When SrCaHfNbO6 (I-4, tetragonal) is calculated with PBEsol, the calculated electronic band gap is 0.00 eV.
We ran PBEsol on Au5Zn (R32, rhombohedral) and found that its calculated electronic band gap is 0.00 eV.
As measured, CaF2 (Fm-3m) has a band gap of 12.6 eV. When CaF2 (Pnma, orthorhombic) is calculated with PBE, the calculated electronic band gap is 7.47 eV.
We ran PBEsol0 on Ta3VO10 (Amm2) (on the lattice of Ta3NbO10) and found that its calculated electronic band gap is 3.65 eV.
When Hg3S2Se (P3m1, trigonal) is calculated with r2SCAN0+D4, the calculated electronic band gap is 0.65 eV.
In experiments on AlP (F-43m) at ambient pressure, the band gap is 2.45 eV (300 K, indirect absorption edge). We ran PBEsol on wurtzite AlP (at 8 gigapascals) and found that its calculated electronic band gap is 1.74 eV.
We ran LDA on Zn2GeSiN4 (P21) (+1% biaxial strain in the (001) plane, other dimensions held) and found that its calculated electronic band gap is 2.74 eV.
We ran PW91 on Ti2TaVC4 (C2/m, monoclinic) ((001) in-plane biaxial strain of -1.5%) and found that its calculated electronic band gap is 0.00 eV.
We ran LDA on ordered Mg0.5Cd0.5Te (P4/mmm, tetragonal) and found that its calculated electronic band gap is 0.00 eV.
We ran LDA on Mg2TiSn3O10 (Cm, monoclinic) (ε_biax = +2.25% in the (001) plane, all other strains zero) and found that its calculated electronic band gap is 2.41 eV.
When Cd2MgSe3 (P3m1, trigonal) is calculated with PBE, the calculated electronic band gap is 1.04 eV.
When SrMgS2 (R-3m, rhombohedral) (ε_[11-20] = +2%, uniaxial) is calculated with WC, the calculated electronic band gap is 2.52 eV.
In experiments on unstrained NbP (I41md), the band gap is 0 eV (a metal, no gap). We ran r2SCAN on NbP (I41md, tetragonal) ((001) in-plane biaxial strain of -2%) and found that its calculated electronic band gap is 0.00 eV.
We ran PBE on Ca3SiSe (P3m1, trigonal) and found that its calculated electronic band gap is 0.81 eV.
When Sc2Ge2Te5 (P-3m1) (-0.75% biaxial strain in the (0001) plane) is calculated with HSE06, the calculated electronic band gap is 0.94 eV.
We ran PBE+D3(BJ) on In4Te2SeS (P3m1) (+1% uniaxial strain along [11-20], other dimensions held) (remark: doubtful: the gap is so narrow that the bands may be crossed or inverted) and found that its calculated electronic band gap is 0.08 eV.
We ran r2SCAN on GeC (P3m1, trigonal) (ε_biax = -4.5% in the (0001) plane, all other strains zero) and found that its calculated electronic band gap is 2.14 eV.
When WNbS2Te2 (P3m1, trigonal) is calculated with r2SCAN+rVV10, the calculated electronic band gap is 0.00 eV.
We ran PBE on AuCuPd (P2/m, monoclinic) (under +3.6% shear between [100] and [010]) and found that its calculated electronic band gap is 0.00 eV.
When Ti2SnGeO8 (Cmm2, orthorhombic) is calculated with WC, the calculated electronic band gap is 1.43 eV.
Measurements on Sn3N4 (Fd-3m) find a band gap of 1.55 eV (γ, spinel). We ran PBE on spinel Sn3N4 (Fd-3m) and found that its calculated electronic band gap is 0.22 eV.
Experiment gives GeSe (Pnma) a band gap of 1.2 eV (optical). When rocksalt GeSe is calculated with HSEsol (remark: doubtful: the step to a band edge, which was taken from another method's bands, may not hold here), the calculated electronic band gap is 0.00 eV.
We ran PBEsol on Hg2Zn2P2BrCl (P3m1, trigonal) and found that its calculated electronic band gap is 0.00 eV.
We ran GW (G0W0 from PBE) on CsCuO (Cmcm, orthorhombic) and found that its calculated electronic band gap is 1.54 eV.
When Mg3Pb5Se2Te6 (Cm, monoclinic) is calculated with r2SCAN+rVV10, the calculated electronic band gap is 0.78 eV.
We ran PBE on SrCaHf2O6 (P4/mmm, tetragonal) (fixed SrCaTi2O6 cell) and found that its calculated electronic band gap is 3.99 eV.
We ran r2SCAN on Ag2CuAl (P3m1, trigonal) (at 5 gigapascals) and found that its calculated electronic band gap is 0.00 eV.
We ran HSE06 on Y2Al5BN8 (P3m1) (at 9 GPa) and found that its calculated electronic band gap is 2.73 eV.
We ran HSE06@PBE on SnSi2O6 (C222, orthorhombic) (ε_biax = +1.6% in the (001) plane, all other strains zero) and found that its calculated electronic band gap is 5.05 eV.
We ran SCAN on LaScB2Se6 (R-3, rhombohedral) (fixed LaScB2S6 cell) and found that its calculated electronic band gap is 1.74 eV.
In the lab, unstrained YB2 (P6/mmm) shows a band gap of 0 eV (metallic, no gap). We ran PBEsol on AlB2-type YB2 (P6/mmm, hexagonal) ((0001) in-plane biaxial strain of -1%) and found that its calculated electronic band gap is 0.00 eV.
As measured, unstrained SiO2 (quartz, P3121) has a band gap of 9.0 eV (approximate). When alpha-quartz SiO2 ((0001) in-plane biaxial strain of -0.8%) is calculated with SCAN, the calculated electronic band gap is 6.78 eV.